Computed values

PET-OMat-S (machine-learned potential) predicts that LaY$_3$Al$_8$ (space group I$\bar{4}$2d, tetragonal) has a transverse speed of sound in a polycrystal of 3.666 km/s and an elastic Debye temperature of 436.9 K.
MACE-MPA-0 (machine-learned potential) predicts that VMoN2 (space group P-6m2) (+1.5% uniaxial strain along [11-20]) has an energy relative to the unstrained cell of 2.483 meV/atom and a uniaxial stress, positive in tension of 5.619 GPa.
BLYP gives AgCo$_2$Ni (space group I4/mmm, tetragonal) a magnetic moment of 1.00 μB per atom.
PBE+D3(BJ) predicts that Ga$_5$P$_2$As$_3$ (space group R3m, rhombohedral) (+1.5% strain applied along the [11$\bar{2}$0] axis) has an electron effective mass of 0.06 electron masses.
RPBE gives gallium nitride (space group P6$_3$/mmc, hexagonal) (remark: without LO-TO splitting) a highest zone-center phonon of 559 cm⁻¹. When GaN (F-43m) is measured, the highest zone-centre phonon is 552 cm⁻¹.
LAK gives NbMo$_2$CrN$_4$ (space group P2/m, monoclinic) ((100) in-plane biaxial strain of +3%) (remark: doubtful) a magnetic moment of 0.18 μB per atom.
DFT (PBEsol) predicts that B$_2$AlSb$_3$ (space group P3m1, trigonal) has a volume of 21.1 Å³ per atom.
DFT (PBEsol) predicts that AgTe$_2$Se (space group I4/mmm, tetragonal) (-1.5% strain applied along the [001] axis) (remark: doubtful) has a density of states within about 0.2 eV of the Fermi level of 0.504 states/eV per atom and an energy relative to the unstrained cell of 1.936 meV/atom.